* post-perovskite calcium iridate, (130)-oriented surface: r2SCAN (remark: on (130), next to Ir and O) barrier to splitting adsorbed H2 in r2SCAN 0.26 eV, energy of H2's fragments side by side in r2SCAN -1.93 eV, transition-state energy for splitting H2 in r2SCAN -0.40 eV
* orthorhombic lanthanum chromium oxide: r2SCAN+rVV10 formation energy -3.26 eV per atom [lab value: formation enthalpy -1536 kJ/mol (298.15 K, from solid-state cell emf measured at 875-1175 K)]
* tin hypothiodiphosphate (#148), (0001)-oriented surface: r2SCAN+rVV10 semilocal electron affinity 4.15 eV, semilocal ionisation energy 5.81 eV
* Be2GeSiN4 (#7), (100)-oriented surface: r2SCAN+rVV10 surface energy 2.58 J/m²